Calculated properties

r²SCAN run on anatase TiO2 finished: highest mode slope = 3.9 cm-1/GPa, highest mode Gruneisen parameter = 1.18, least Gruneisen parameter of modes from 50 cm-1 = -1.08, bulk modulus = 190 GPa [measured: bulk modulus = 179 GPa (anatase, single crystal, 298 K, high-pressure single-crystal X-ray diffraction)]
r²SCAN run on rhombohedral Lu2 O3 (R-3c, #167) finished: highest mode slope = 4.7 cm-1/GPa, highest mode Gruneisen parameter = 1.23, least Gruneisen parameter of modes from 50 cm-1 = 0.65, bulk modulus = 162 GPa [measured: Lu2 O3 (Ia-3): bulk modulus = 161 GPa (powder, sonic resonance)]
r²SCAN run on Heusler Ni2NbSn finished: highest mode slope = 2.0 cm-1/GPa, highest mode Gruneisen parameter = 2.02, least Gruneisen parameter of modes from 50 cm-1 = 2.02, bulk modulus = 188 GPa
r²SCAN run on monoclinic Er1 Na1 O2 (C2/c, #15) finished: highest mode slope = 5.0 cm-1/GPa, highest mode Gruneisen parameter = 0.90, least Gruneisen parameter of modes from 50 cm-1 = 0.69, bulk modulus = 103 GPa